DFT results

CoPtAl2 (space group Pmc21); PET-OMat-S (machine-learned potential); polycrystalline shear modulus in the Voigt-Reuss-Hill approximation 52.34 GPa; aggregate Young's modulus Y (VRH) 140.5 GPa; Poisson's ratio (Hill) 0.342; aggregate compressional wave velocity VP 4.884 km/s; aggregate shear-wave velocity VS 2.392 km/s; θD^el 332.1 K
CdCaAsCl (space group P-6m2); MACE-MPA-0 (machine-learned potential); polycrystalline shear modulus in the Voigt-Reuss-Hill approximation 12.88 GPa; aggregate Young's modulus Y (VRH) 35.15 GPa; elastic constant C11 64.87 GPa; elastic constant C12 50.09 GPa; elastic constant C13 14.31 GPa; elastic constant C33 101.6 GPa
Pd2NaO3 (space group R-3m); MACE-MPA-0 (machine-learned potential); polycrystalline shear modulus in the Voigt-Reuss-Hill approximation 14.74 GPa; aggregate Young's modulus Y (VRH) 40.23 GPa; elastic constant C11 109.3 GPa; elastic constant C12 48.00 GPa; elastic constant C13 21.44 GPa; elastic constant C33 67.73 GPa
TiSiO4 (space group F-43m); PBEsol; polycrystalline shear modulus in the Voigt-Reuss-Hill approximation 25.68 GPa; aggregate Young's modulus Y (VRH) 71.74 GPa; elastic constant C11 138.5 GPa; elastic constant C12 104.6 GPa; elastic constant C44 33.91 GPa
Hg4SeS3 (space group P-43m); PET-OMat-S (machine-learned potential); polycrystalline shear modulus in the Voigt-Reuss-Hill approximation 17.46 GPa; aggregate Young's modulus Y (VRH) 46.68 GPa; elastic constant C11 60.36 GPa; elastic constant C12 41.11 GPa; elastic constant C44 26.01 GPa; Poisson's ratio (Hill) 0.336
AlGa3InNAs4 (space group Cm); MACE-MPA-0 (machine-learned potential); polycrystalline shear modulus in the Voigt-Reuss-Hill approximation 31.09 GPa; aggregate Young's modulus Y (VRH) 81.06 GPa; Poisson's ratio (Hill) 0.303; Vickers hardness HV from an empirical formula 4.695 GPa; aggregate compressional wave velocity VP 4.645 km/s; aggregate shear-wave velocity VS 2.467 km/s
Mg3Cd2S3Se2 (space group R3m); MACE-MPA-0 (machine-learned potential); polycrystalline shear modulus in the Voigt-Reuss-Hill approximation 16.14 GPa; aggregate Young's modulus Y (VRH) 43.58 GPa; elastic constant C11 72.61 GPa; elastic constant C12 42.30 GPa; elastic constant C13 31.57 GPa; elastic constant C33 80.30 GPa
antiperovskite MgCNi3; MACE-MPA-0 (machine-learned potential); polycrystalline shear modulus in the Voigt-Reuss-Hill approximation 68.96 GPa; aggregate Young's modulus Y (VRH) 181.9 GPa; elastic constant C11 304.8 GPa; elastic constant C12 98.15 GPa; elastic constant C44 52.32 GPa; Poisson's ratio (Hill) 0.319
Cd5S2SeTe2 (space group R3m); Stillinger-Weber (force field); polycrystalline shear modulus in the Voigt-Reuss-Hill approximation 26.93 GPa; aggregate Young's modulus Y (VRH) 68.38 GPa; elastic constant C11 84.13 GPa; elastic constant C12 30.75 GPa; elastic constant C13 30.01 GPa; elastic constant C33 95.92 GPa
PbSi4CGe4 (space group Imm2); MACE-MPA-0 (machine-learned potential); polycrystalline shear modulus in the Voigt-Reuss-Hill approximation 27.30 GPa; aggregate Young's modulus Y (VRH) 72.50 GPa; Poisson's ratio (Hill) 0.328; aggregate compressional wave velocity VP 4.653 km/s; aggregate shear-wave velocity VS 2.354 km/s; θD^el 284.9 K
galena (PbS) (space group Fm-3m); PET-OMAD-S (machine-learned potential); polycrystalline shear modulus in the Voigt-Reuss-Hill approximation 25.16 GPa; aggregate Young's modulus Y (VRH) 65.17 GPa; elastic constant C11 135.8 GPa; elastic constant C12 11.63 GPa; elastic constant C44 12.30 GPa; Poisson's ratio (Hill) 0.295; vs lab value: shear modulus 33 GPa (cubic, polycrystal, 293 K, isotropic average from single-crystal data), Young's modulus 84 GPa (cubic, polycrystal, 293 K, isotropic average from single-crystal data), C11 127 GPa (galena, single crystal, 298 K), C12 28.9 GPa (galena, 298 K), C44 25 GPa (single crystal), Poisson's ratio 0.28 (rock salt, ultrasonic sound velocity)
Ge9Si (space group R3m); PET-MAD-S 1.6 (machine-learned potential); polycrystalline shear modulus in the Voigt-Reuss-Hill approximation 37.74 GPa; aggregate Young's modulus Y (VRH) 94.66 GPa; elastic constant C11 119.6 GPa; elastic constant C12 39.29 GPa; elastic constant C13 33.40 GPa; elastic constant C33 125.7 GPa
beta-silicon nitride; PET-MAD-S 1.6 (machine-learned potential); polycrystalline shear modulus in the Voigt-Reuss-Hill approximation 122.7 GPa; aggregate Young's modulus Y (VRH) 313.8 GPa; elastic constant C11 402.4 GPa; elastic constant C12 183.1 GPa; elastic constant C13 109.4 GPa; elastic constant C33 525.4 GPa; vs lab value: shear modulus 122 GPa (β), Young's modulus 304 GPa (β, ceramic, sintered), C11 433 GPa (single crystal, Brillouin scattering), C12 195 GPa (single crystal, Brillouin scattering), C13 120 GPa (β, whiskers), C33 600 GPa (β)
SnCdMg3SiO8 (space group R3m); MACE-MPA-0 (machine-learned potential); polycrystalline shear modulus in the Voigt-Reuss-Hill approximation 62.85 GPa; aggregate Young's modulus Y (VRH) 165.5 GPa; elastic constant C11 238.8 GPa; elastic constant C12 110.2 GPa; elastic constant C13 101.0 GPa; elastic constant C33 249.6 GPa
ZnHg4CdS6 (space group Cm); PBEsol; polycrystalline shear modulus in the Voigt-Reuss-Hill approximation 17.75 GPa; aggregate Young's modulus Y (VRH) 48.66 GPa; Poisson's ratio (Hill) 0.370; aggregate compressional wave velocity VP 3.579 km/s; aggregate shear-wave velocity VS 1.623 km/s; θD^el 188.7 K
sphalerite (zinc sulfide); Stillinger-Weber (force field); polycrystalline shear modulus in the Voigt-Reuss-Hill approximation 21.84 GPa; aggregate Young's modulus Y (VRH) 59.99 GPa; elastic constant C11 104.5 GPa; elastic constant C12 66.17 GPa; elastic constant C44 23.81 GPa; Poisson's ratio (Hill) 0.373; vs lab value: shear modulus 33 GPa (cubic, 293 K, polycrystal average from single-crystal data), Young's modulus 74.5 GPa (zinc blende), C11 98.1 GPa (zinc blende), C12 62.7 GPa (zinc blende), C44 44.8 GPa (zincblende), Poisson's ratio 0.31 (sphalerite)